First-principles data

Ti4S5Te3 in P3m1, -1.2% uniaxial strain along [11-20]
functional: rVV10
lowest ω_opt(Γ) (< 0 if imaginary): 14.38 cm-1

spinel CdGa2O4 in Fd-3m
functional: DFT (r2SCAN)
density ρ: 6.566 g/cm^3
mean NN distance: 2.028 Å
lattice parameter a: 8.614 Å
mean bond length between the Cd site and its 4 nearest neighbours: 2.134 Å
experiment: density 6.62 g/cm³ (spinel, X-ray density), a = 8.605 Å (spinel)

tetragonal BaTa2O6 in P4/mmm
functional: hybrid DFT (HSE06)
remark: without LO-TO splitting
highest Γ-point phonon frequency: 897 cm-1

MnCo3 in R-3m, on the lattice of RuCo3
functional: HISS
DOS within ~0.2 eV of E_F: 0.107 states/eV per atom
spin polarisation near the Fermi level: 99.95 %
largest local magnetic moment (spin contribution): 4.083 Bohr magnetons
experiment: unstrained Co0.75Mn0.25 (alloy, Fm-3m): ordered moment 0.6 μB (for Co, average moment)

B2 MnRh, +1.6% isotropic strain within the (110) plane
functional: r2SCAN+rVV10
average volume per atom: 14 Å^3/atom
experiment: unstrained MnRh (Pm-3m): volume 14.20 Å³/atom (diffraction)

L11 PtCu, at a pressure of 6 GPa
functional: hybrid DFT (HSE06)
average volume per atom: 13 Å^3/atom

trigonal AlSc2In3N6 in P3m1
functional: r2SCAN+rVV10
formation energy per atom: -0.9 eV/atom

monoclinic ordered LiSn0.5Ge0.5Se1.5S0.5 in Cm, +1.6% isotropic strain within the (100) plane
functional: GLLB-SC
calculated lowest direct bandgap: 2.640 eV

tetragonal MnBeGeSiAs4 in I-4
functional: DFT (PBEsol)
average volume per atom: 21 Å^3/atom

hexagonal KBC in P6_3/mmc
functional: HSEsol
calculated electronic band gap: 1.0 eV

monoclinic K2YSbTe4 in P2/m
functional: HLE17
calculated lowest direct bandgap: 1.627 eV

hexagonal Ta5NbN6 in P-62m
functional: PBEsol+DMFT
largest lasting magnetic moment of any d shell in the paramagnetic regime: 0.079 Bohr magnetons
max. d-shell μ_inst: 1.569 Bohr magnetons
quasiparticle mass renormalisation: 1.013

orthorhombic TiNbGe in Pmm2
functional: DFT (PBEsol)
intrinsic resistivity at 300 K: 29 μΩ-cm

Pb2ZnO2Cl2 in C2/m
functional: r2SCAN+rVV10
density ρ: 7.003 g/cm^3
mean NN distance: 2.242 Å
lattice parameter a: 11.46 Å
unit-cell parameter b: 3.786 Å
c-axis length: 7.493 Å
angle between the a and c axes of the conventional cell: 121.8 degrees

tetragonal Ta2VNi in P4/mmm
functional: RPA@r2SCAN
formation energy per atom: -0.1 eV/atom

monoclinic BaHBrCl in Pm
functional: HISS+SOC
lowest ω_opt(Γ) (< 0 if imaginary): 47.32 cm-1

rhombohedral TlSbTe2 in R3m
functional: hybrid DFT (HSE06)
calculated lowest direct bandgap: 0.614 eV

monoclinic CaBiS2Br in C2/m, +2% isotropic strain within the (010) plane
functional: RS-DDH+SOC
calculated electronic band gap: 2.6 eV

tetragonal AgZnPO4 in I-4
functional: hybrid DFT (HSE06)
remark: without LO-TO splitting
highest Γ-point phonon frequency: 1035 cm-1

cubic Nb6IrAl in Pm-3
functional: hybrid DFT (HSE06)
formation energy per atom: -0.4 eV/atom

tetragonal ordered Hf0.5Ti0.5Au in P4mm, at a pressure of 5 GPa
functional: PBEsol+DMFT
largest lasting magnetic moment of any d shell in the paramagnetic regime: 0.061 Bohr magnetons
max. d-shell μ_inst: 1.645 Bohr magnetons
quasiparticle mass renormalisation: 1.086

monoclinic Cu2HgSnSeTe3 in Cm
functional: DFT (PBEsol)
remark: without LO-TO splitting
highest Γ-point phonon frequency: 201 cm-1

tetragonal CaCuGa2Ge in I4mm
functional: AM05
calculated electronic band gap: 0.0 eV

TaNiP in P-6m2
functional: DFT (PBEsol)
remark: doubtful
free-carrier plasma energy averaged over all directions: 1.811 eV
in-plane Drude plasma frequency: 1.789 eV

cubic TiRuRhAl in F-43m
functional: DFT (PBEsol)
remark: without LO-TO splitting
highest Γ-point phonon frequency: 325 cm-1

InBiCl6 in P312
functional: rVV10
K_0: 13 GPa

tetragonal ordered Si1.5Ge0.5C in I-4m2, -3% isotropic strain within the (100) plane
functional: hybrid DFT (HSE06)
DOS within ~0.2 eV of E_F: 0.133 states/eV per atom
strain-induced change in total energy: 16.66 meV per atom
direction-averaged in-plane stress σ_ip (positive for tension): -8.442 GPa

trigonal Ag2Se in P-3m1
functional: DFT (PBEsol)
lowest ω_opt(Γ) (< 0 if imaginary): 67.20 cm-1

trigonal BaMgPd2Al2 in P-3m1
functional: r2SCAN-L
DOS within ~0.2 eV of E_F: 0.581 states/eV per atom

orthorhombic In4BAs5 in Imm2
functional: SG4
formation energy per atom: 0.0 eV/atom

trigonal Ta5ZrC3 in P3m1
functional: DFT (PBEsol)
lowest ω_opt(Γ) (< 0 if imaginary): 29.02 cm-1

tetragonal Li2BaSbP in I4mm
functional: SOGGA11-X
average volume per atom: 23 Å^3/atom